* Fr2SiS3 (space group C2/m): r2SCANh volume per atom 36 A^3/atom
* Sr₃Co₃O₈ (space group P-3m1, trigonal): r2SCAN+U volume per atom 14 A^3/atom
* antiperovskite Ca₃GeN: r2SCAN+rVV10 volume per atom 22 A^3/atom; vs experiment: volume = 21.53 Å³/atom (diffraction)
* Mg₂Cr₃O₈ (space group P6₃mc, hexagonal): r2SCAN+U volume per atom 10 A^3/atom
* K2FeI4 (space group P21/m): r2SCAN+rVV10 volume per atom 40 A^3/atom
* CrMnB₂ (space group Amm2, orthorhombic): r2SCAN meta-GGA volume per atom 8 A^3/atom
* Pd₂Se₃ (space group Pmmn, orthorhombic): r2SCAN+rVV10 volume per atom 23 A^3/atom
* V₂F₅ (space group C2/c, monoclinic): r2SCAN+U+rVV10 volume per atom 12 A^3/atom
* AgAl₅S₈ (space group F-43m, cubic): DFT (PBEsol) volume per atom 18 A^3/atom
* CsCuCd2Se3 (space group P42/mmc): HSE06 hybrid DFT volume per atom 29 A^3/atom
* CoAuTe₄ (space group P2/m, monoclinic): r2SCAN meta-GGA volume per atom 26 A^3/atom
* CaCo₂O₆ (space group P-31m, trigonal): r2SCAN meta-GGA volume per atom 11 A^3/atom
* ZrFe₄P₂ (space group P4₂/mnm, tetragonal): r2SCAN meta-GGA volume per atom 13 A^3/atom
* Bi₄S₃ (space group R3m, rhombohedral): r2SCAN+rVV10 volume per atom 31 A^3/atom; vs experiment: Bi4S3 (R-3m): volume = 27.83 Å³/atom (diffraction)
* MoBr₂Cl₄ (space group P-1, triclinic): HSEsol volume per atom 27 A^3/atom
* Ba2(SeO3)(SeO4) (space group P21/m): r2SCANh volume per atom 17 A^3/atom